Computed values

## WSSe (R3m, no. 160)
optB88-vdW results
volume: 19.8 Å³/atom

## tin zinc sulfide Sn4ZnS5 (I4/mmm, no. 139)
MACE-MPA-0 (machine-learned potential) results
volume: 25.5 Å³/atom

## NiSi2 (Fm-3m), +2.4% uniaxial strain along [001]
DFT-PBE results
volume: 13.5 Å³/atom
experimental value: unstrained NiSi2 (Fm-3m): volume 13.17 Å³/atom (diffraction)

## ZrTeS5 (Amm2, no. 38)
MACE-MPA-0 (machine-learned potential) results
volume: 32.0 Å³/atom

## Ni-Cu-Sn compound Ni3Cu3Sn2 (Amm2, no. 38), under biaxial strain of -1.2% in the (100) plane
DFT-PBE results
volume: 13.6 Å³/atom

## Ba3O2Se (P-3m1)
DFT-r2SCAN results
volume: 25.6 Å³/atom

## aluminum tantalum selenide AlTaSe4 (P-6m2, no. 187), at a pressure of 0.5 GPa
optB88-vdW results
volume: 22.2 Å³/atom

## AsF5 (I4/m, no. 87), at a pressure of 1 GPa
SevenNet-l3i5+D3(BJ) (machine-learned potential) results
volume: 13.0 Å³/atom
experimental value: AsF5 (P63/mmc) at ambient pressure: volume 15.42 Å³/atom (diffraction)

## strontium titanium tin oxide Sr2TiSnO6 (Fm-3m, no. 225), at a pressure of 3 GPa
rigid-ion Morse (force field) results
volume: 12.5 Å³/atom

## ZnSiO3 (Imm2)
SevenNet-0 (machine-learned potential) results
volume: 9.0 Å³/atom
experimental value: ZnSiO3 (C2/c): volume 11.05 Å³/atom (diffraction)

## magnesium zinc oxide Mg3ZnO4 (R-3m, no. 166), ε_[0001] = +1%, uniaxial
DFT-PBE results
volume: 9.8 Å³/atom

## wurtzite AlSb, under biaxial strain of -4.5% in the (0001) plane
PET-OMAD-S (machine-learned potential) results
volume: 27.2 Å³/atom
experimental value: unstrained AlSb (F-43m): volume 28.86 Å³/atom (diffraction)

## MoWS2Se2 (P-6m2, no. 187)
rev-vdW-DF2 results
volume: 19.2 Å³/atom

## Ca2SO (P4/mmm, no. 123)
SevenNet-0 (machine-learned potential) results
volume: 19.2 Å³/atom

## tantalum titanium carbide Ta5TiC6 (C2/m, no. 12), under biaxial strain of +3% in the (001) plane
PET-MAD-S 1.6 (machine-learned potential) results
volume: 11.3 Å³/atom

## HfSSe (P3m1, no. 156), under biaxial strain of -0.5% in the (0001) plane
PBE+D3(BJ) results
volume: 22.7 Å³/atom

## NiGa4 (I4/mmm)
DFT-PBE results
volume: 17.4 Å³/atom

## Sn3GeSi2N8 (Pm, no. 6), under biaxial strain of -1.5% in the (001) plane
MACE-MPA-0 (machine-learned potential) results
volume: 13.7 Å³/atom

## yttrium scandium gallium nitride YSc2GaN4 (Cm, no. 8), at a pressure of 16 GPa
DFT-PBEsol results
volume: 10.8 Å³/atom

## BeCd3S2Se2 (Cmm2, no. 35)
MACE-MPA-0+D3(BJ) (machine-learned potential) results
volume: 23.4 Å³/atom

## titanium molybdenum nitride TiMo3N4 (P-6m2, no. 187)
PET-MAD-S 1.6 (machine-learned potential) results
volume: 9.9 Å³/atom

## Ti2FeS3Se (Cm, no. 8)
vdW-DF-C09 results
volume: 15.5 Å³/atom

## NaTl-type ZnLi
DFT-PBEsol results
remark: doubtful
volume: 13.9 Å³/atom
experimental value: volume 15.14 Å³/atom (diffraction)

## gallium arsenide GaAs (P63/mmc, no. 194)
rSCAN results
volume: 19.1 Å³/atom
experimental value: GaAs (F-43m): volume 22.59 Å³/atom (diffraction)